DFT results

1. Bi1 Ca1 O6 Sr1 Y1 (P-1, no. 2): r²SCAN volume 14.3 Å^3/atom
2. Pd1 Sb3 Zr2 (P-4m2, no. 115): r²SCAN volume 22.5 Å^3/atom
3. Ba1 Cs3 Eu4 Mo8 O32 (F222, no. 22): r²SCAN volume 16.1 Å^3/atom
4. N6 Y8 Zr1 (R-3, no. 148): r²SCAN+rVV10 volume 17.8 Å^3/atom
5. In1 Nd2 Te1 (R-3m, no. 166): r²SCAN volume 32.5 Å^3/atom
6. Al1 As1 S1 Zn1 (Pmn21, no. 31): r²SCAN volume 21.2 Å^3/atom
7. Cl2 Cs1 K1 O8 (P21/m, no. 11): r²SCAN volume 17.3 Å^3/atom
8. β-sodium metavanadate: r²SCAN+rVV10 volume 13.2 Å^3/atom; vs lab value: volume 13.85 Å³/atom (diffraction)
9. RbNaSmNbO5 (P4/nmm): r²SCAN volume 15.1 Å^3/atom
10. Ca1 O32 Pb7 Ti12 (Cm, no. 8): HSE06+D3 volume 13.1 Å^3/atom
11. N6 Sc5 Ti1 (C2/m, no. 12): r²SCANh volume 10.9 Å^3/atom
12. Ca8 N5 (F-43m, no. 216): r²SCAN+rVV10 volume 20.2 Å^3/atom
13. Cu5 Na2 O14 Si4 (P-1, no. 2): r²SCAN+U volume 11.8 Å^3/atom
14. Mo1 W3 (Fm-3m, no. 225): r²SCAN+rVV10 volume 15.7 Å^3/atom
15. Ag8H (Fm-3m), no spin: r²SCAN volume 15.7 Å^3/atom
16. Ni2 Si3 U1 (I4/mmm, no. 139): r²SCAN volume 15.1 Å^3/atom